* Sc5Si2Sb (No. 69), V(Sb)⁰ center, 32-atom supercell, referenced to the pure elements: GGA-PBEsol formation energy 4.26 eV
* Li3Lu3SeS5 (No. 8): r2SCAN+rVV10 formation energy -2.13 eV/atom
* Au8Ga3Sn2 (No. 12), (100) surface, 20.0 Å thin film: GGA-PBEsol vacuum work function 4.58 eV
* Ga8Te4Se3S (No. 1), V(Se)⁰ center (site 3 of 3), supercell of 32 atoms: HSE06+D3(BJ) calculated largest energy gap near the Fermi level 0.997 eV, calculated gap between the highest occupied and lowest unoccupied levels 0.997 eV
* CsVSe2 (C2/c): DFT-LDA (remark: doubtful: it includes the strain energy of another functional's geometry) formation energy -0.93 eV/atom
* Ca2Ni (No. 63), (001) surface, 7.9 Å thin film: DFT-LDA (remark: doubtful: it includes the strain energy of another functional's geometry) surface formation energy 0.79 J/m^2
* SrInN, film with its surfaces parallel to the (100) planes, approximately 10 Å thick, indexed in the ordered unit cell, with Tl on the outermost In sites: HSE density of states within about 0.2 eV of the Fermi energy 0.238 states/eV per atom
* Pt5In (No. 65), (010) surface, 11.9 Å thin film: HSE vacuum work function 5.55 eV
* NiAs-type MgSe, V(Mg)⁰ center, supercell of 36 atoms: DD-RSH-CAM (remark: doubtful) total spin magnetic moment of the cell 2 Bohr magnetons
* SrNi2F6 (No. 12): CHGNet 0.3.0+D3(BJ) (machine-learned potential) cell volume per atom 14.1 Å3/atom
* PdSn5 (Fmmm): r²SCAN (remark: doubtful: the k-mesh, or the interpolation on it, may be too coarse) cell parameter a 9.381 Å, unit cell dimension b 9.437 Å
* Ca2LaAu2 (No. 127), (100) surface, 11.8 Å thin film: r2SCAN+SOC vacuum work function 2.95 eV
* RbLiPdF6 (No. 149): r²SCAN (remark: doubtful) electron effective mass 6.75 m₀
* Z-phase NbCrN: r²SCAN density of states within about 0.4 eV of the Fermi energy 0.366 states/eV per atom
* SrMg6Au4 (No. 187), V(Mg)⁰ center (12-fold site), supercell of 33 atoms: HISS density of states within about 0.4 eV of the Fermi energy 0.347 states/eV per atom
* C3Se2Cl4 (No. 11), V(C)⁰ center (next to 2 C), supercell of 36 atoms: r2SCAN+D3(BJ) largest atomic spin magnetic moment 0.468 Bohr magnetons
* In3Al3P5Sb (No. 8), Sb(In)⁰ center (site 1 of 3), supercell of 36 atoms: Hartree-Fock calculated largest energy gap near the Fermi level 5.645 eV, calculated gap between the highest occupied and lowest unoccupied levels 5.645 eV
* rutile-type RuO2, Ge(Ru) center, 1 of 8 replaced: optB88-vdW density of states within about 0.4 eV of the Fermi energy 0.655 states/eV per atom
* Fe8N, film with its surfaces parallel to the (101) planes, roughly 8 Å in thickness, outermost Fe sites occupied by Mn: optPBE-vdW vacuum work function 4.78 eV
* SnC (C2/m): SG4 (remark: doubtful: it includes the strain energy of another functional's geometry) formation energy 0.71 eV/atom
* Ti2TaFe (P4/mmm), (110) surface, 12.6 Å film: optB86b-vdW (remark: doubtful: it includes the strain energy of another functional's geometry) surface formation energy 2.41 J/m^2
* Mg2Y (No. 141), (001) surface, 20.6 Å thin film: GGA-PBEsol surface formation energy 0.97 J/m^2
* Ti3GaN2 (No. 194): HSEsol density of states within about 0.4 eV of the Fermi energy 0.388 states/eV per atom
* ordered Si0.5Ge0.5 (No. 69), (110) surface, 12.7 Å slab, dangling bonds saturated with H: BEEF-vdW calculated Eg 0.72 eV; vs experiment: Si0.5Ge0.5 (alloy, amorphous): optical gap = 1.45 eV (film, hydrogenated a-Si,Ge:H, about 50 at.% Ge, glow discharge, Tauc plot)
* La3YNi14 (R3m): GGA-PBEsol cell volume per atom 14.1 Å3/atom
* Ca2CuO2Cl2 (No. 139): HSEsol density of states within about 0.2 eV of the Fermi energy 0.089 states/eV per atom
* AlVO4 (Cmcm): HSE cell volume per atom 10.8 Å3/atom
* ZrTeS4, Nb(Te) center in a sheet, 1 of 6 replaced: HSEsol (remark: doubtful) electron affinity χ 4.97 eV
* CuInS2 (No. 62), (100) surface, 12.8 Å thin film: HSE calculated Eg 1.81 eV; vs experiment: bulk CuInS2 (I-42d): band gap = 1.5 eV (optical absorption and thermoreflectance)
* Pb6STe5 (No. 164): PET-OMat-S (machine-learned potential) C44 31.66 GPa, Poisson's ratio (Hill) 0.290, speed of sound (longitudinal, polycrystalline) 2.868 km s⁻¹, aggregate shear-wave velocity VS 1.560 km s⁻¹, Debye temperature (elastic) 160.0 K
* Ba2MoO4 (No. 139), B(i)⁰ center, supercell of 35 atoms: PBEsol+DMFT largest local d moment surviving at long times in the paramagnet 1.170 Bohr magnetons, largest instantaneous d-electron local moment 2.006 Bohr magnetons
* Cs2NaScH6 (No. 225), (110) surface, 9.4 Å thin film: N12-SX calculated Eg 3.92 eV